Computed values

NaTlO [C2/m]
functional: DFT (r2SCAN)
formation energy: -1.04 eV per atom

elpasolite Cs2KScCl6
functional: DFT (r2SCAN)
volume: 32.5 Å³ per atom

Ba4Sr2Y3Sb3O18 [#1]
functional: DFT (r2SCAN)
magnetic moment: 0.00 μB per atom

As16S17 [#1]
functional: DFT (r2SCAN)
bulk modulus: 6 GPa

Ba2NbO3N [#63]
functional: DFT (r2SCAN)
shear modulus: 56 GPa
Young's modulus: 145 GPa

TbMg2 Laves phase
functional: DFT (r2SCAN)
volume: 26.0 Å³ per atom
lab value: volume 26.26 Å³/atom (diffraction)

magnesium zinc oxide MgZn3O4 [#139]
functional: hybrid DFT (HSE06)
computed band gap: 3.15 eV
lab value: Mg0.25Zn0.75O (alloy, wurtzite, P63mc): band gap 3.8 eV (film, 300 K, optical absorption)

Ba3PbCl4F4 [#99]
functional: derived from G₀W₀@HSE06
widening of HSE06's gap by G0W0: 1.56 eV

Ti6Rh7Al16 intermetallic [#225]
functional: DFT (r2SCAN)
remark: the magnetic order is undecided
magnetic moment: 0.02 μB per atom

FeSi2 [Fm-3m], double counting: fixed, kelvin: 600
functional: r2SCAN+DMFT at 600 K with a fixed double counting, paramagnetic
paramagnet's gap by DMFT: 0.0 eV
lab value: FeSi2 (β, Cmce): band gap 0.87 eV (pseudo-direct, approximate)

Mg2FeO2(BO3) [#55]
functional: r2SCAN+U
shear modulus: 89 GPa
Young's modulus: 228 GPa

AlSiP3 [#62], (012) face
functional: DFT (r2SCAN)
remark: may be polar
surface energy: 0.88 J/m²